First-principles data

With non-SCC DFTB (tight binding), we obtain for w-BN (-0.75% isotropic strain within the (0001) plane) a theoretical VBM–CBM gap of 8.73 eV. Experiment gives unstrained BN (phase not stated) a band gap of 6.4 eV (300 K, indirect). Calculations on RuSi2 (space group Fm-3m, cubic) with DFT-LDA yield an average volume per atom of 14.6 A^3/atom. Calculations on an ultrathin sheet of BiSbSe3 with PET-MAD-S 1.6+D3(BJ) (machine-learned potential) (remark: without LO-TO splitting) yield a highest-frequency Γ mode without LO–TO splitting of 206 cm-1. With DFT (PBE), we obtain for wurtzite GaAs (under 2 GPa) a lowest ω_opt(Γ) (< 0 if imaginary) of 52.34 cm-1. Calculations on WS2 (space group P6_3/mmc, hexagonal) (+1.2% isotropic strain within the (0001) plane) with PBE+D3(BJ) yield a lowest ω_opt(Γ) (< 0 if imaginary) of 29.48 cm-1, a mean high-frequency relative permittivity of 11.74 and a directionally averaged long-wavelength refractive index of 3.427. Measurements on unstrained WS2 (3R, R3m) find an electronic permittivity of 19 (in the basal plane, 298 K, derived from reflectance at 0.83 um). Measurements on unstrained WS2 (layered, uniaxial, P63/mmc) find a refractive index of 2.44 (at 1550 nm, along c, spectroscopic ellipsometry). With DFT (PBEsol), we obtain for Ca2ZrTiO6 (space group P4mm, tetragonal) (remark: without LO-TO splitting) a highest-frequency Γ mode without LO–TO splitting of 822 cm-1. Calculations on GaAlAs2 (space group Cm) (+1.6% biaxial strain in the (100) plane) with DFT (PBEsol) yield a m_h* (harmonic average over directions) of 0.148 m0, a strain-induced change in total energy of 5.698 meV per atom and an average of the two in-plane principal stresses (tension taken as positive) of 2.450 GPa. Calculations on δ′-NbN (space group P6_3/mmc, hexagonal) with DFT (PBE) (remark: without LO-TO splitting) yield a highest-frequency Γ mode without LO–TO splitting of 637 cm-1.